PBEsol predicts that Al3P2As (space group Imm2) (-1.5% [001] uniaxial strain) (remark: without LO-TO splitting) has a highest zone-center phonon frequency of 434 cm⁻¹.
GFN1-xTB (tight binding) gives TaW2MoS8 (space group Pmm2) a density of states within about 0.4 eV of the Fermi level of 0.280 states/eV per atom, a shear modulus (Hill average) of 30.66 GPa and a Young's modulus (Hill average) of 78.76 GPa.
LDA (VWN) gives Nb2CAs MAX phase (space group P63/mmc) (-0.75% biaxial strain in the (0001) plane) a density of states within about 0.2 eV of the Fermi level of 0.370 states/eV per atom.
PBEsol predicts that ZrRuSi2 (space group Pmc21) has a density of 6.643 g/cm³, a mean distance to the nearest neighbour of 2.487 Å, a lattice constant a of 3.029 Å, a lattice constant b of 7.055 Å, a lattice constant c of 5.812 Å and a mean distance from the Ru site to its 6 nearest neighbours of 2.455 Å.
vdW-DF gives VPt2 (space group Immm) (on the lattice of VNi2) a calculated band gap of 0.00 eV.
PBE+U gives GdCrO3 (space group Pnma) a volume of 11.7 Å³ per atom. Measurements on it find a volume of 11.13 Å³/atom (diffraction).
PBEsol predicts that ordered Ge2.5Si0.5N4 (space group I-4) (+1% (001) biaxial strain) has a volume of 11.2 Å³ per atom.
PBE gives PtNiSi2 (space group Pmn2_1) (+1.6% (100) biaxial strain) a volume of 14.0 Å³ per atom.
PBEsol predicts that PdTeSe (space group P2_1/c) has a density of states within about 0.4 eV of the Fermi level of 0.562 states/eV per atom.
SCAN predicts that NaCl-type SrTe (-1.5% (001) biaxial strain) has a volume of 36.7 Å³ per atom.
PW91 gives B1 PbS (+4.5% [110] uniaxial strain) an energy relative to the unstrained cell of 10.17 meV/atom and a uniaxial stress, positive in tension of 2.734 GPa.
MACE-MPA-0+D3(BJ) (machine-learned potential) predicts that MoWS2Te2 (space group P-6m2) has a lowest optical phonon at the zone centre (negative if imaginary) of 16.32 cm⁻¹.
MS2 predicts that TlAgSe (space group P4/mmm) (at 15 GPa) has a density of states within about 0.2 eV of the Fermi level of 0.350 states/eV per atom.
PBE gives HfZrSnO6 (space group P3m1) (at 7.5 GPa) a calculated smallest direct gap of 3.153 eV.
LAK gives Y2ScAlN4 (space group R3m) (ordered R3m structure with 10% unlike-atom pairs) (remark: doubtful: it includes the strain energy of another functional's geometry) an energy relative to the R3m order with 20% unlike pairs of 14.86 meV/atom.
PBE predicts that β-Y2Si2O7 has a lattice constant a of 6.919 Å, a lattice constant b of 9.064 Å, a lattice constant c of 4.781 Å, a density of 3.918 g/cm³, a mean distance to the nearest neighbour of 1.755 Å and a β of the conventional cell of 102.0 °. Measurements on it find a = 6.9, b = 8.98, c = 4.72 Å (on the paper's own axes) and a density of 4.05 g/cm³ (keiviite, monoclinic, thortveitite group).
r2SCAN predicts that La4CuVO8 (space group Cmmm) has a largest spin moment on one atom of 1.730 μB.
LDA gives In2SbBi (space group P4mm) (at 3 GPa) (remark: doubtful) a density of states at the Fermi level of 0.325 states/eV per atom and a mean Fermi velocity of 6.986 10⁵ m/s.
PBE+D3(BJ) predicts that ordered Al0.25Ga0.75As (space group Cm) (ordered Cm structure with 46% unlike-atom pairs) (remark: doubtful: it includes the strain energy of another functional's geometry) has an energy relative to the Cm order with 42% unlike pairs of 0.312 meV/atom.
LDA predicts that Cd2ZnO3 (space group C2/m) (on the lattice of Sn2ZnO3) has a density of states within about 0.4 eV of the Fermi level of 0.344 states/eV per atom.
PBEsol gives cubic CaTiO3 a volume of 11.3 Å³ per atom. Measurements on CaTiO3 (Pnma) find a volume of 11.17 Å³/atom (298 K, diffraction).
SevenNet-0 (machine-learned potential) gives CrSi2 (space group P6422) (-2.25% biaxial strain in the (0001) plane, other dimensions held) an energy relative to the unstrained cell of 17.24 meV/atom and a mean in-plane stress, positive in tension of -11.13 GPa.
PBE predicts that Al4PAs3 (space group Amm2) has a density of 3.304 g/cm³, a mean distance to the nearest neighbour of 2.436 Å, a lattice constant a of 4.014 Å, a lattice constant b of 8.027 Å, a lattice constant c of 11.35 Å and a mean distance from the Al site to its 4 nearest neighbours of 2.458 Å.
r2SCAN predicts that AgBa3N (space group P6_3/mmc) has a density of 5.121 g/cm³, a mean distance to the nearest neighbour of 2.913 Å, a lattice constant a of 7.762 Å, a lattice constant c of 6.637 Å and a mean distance from the Ag site to its 12 nearest neighbours of 3.986 Å.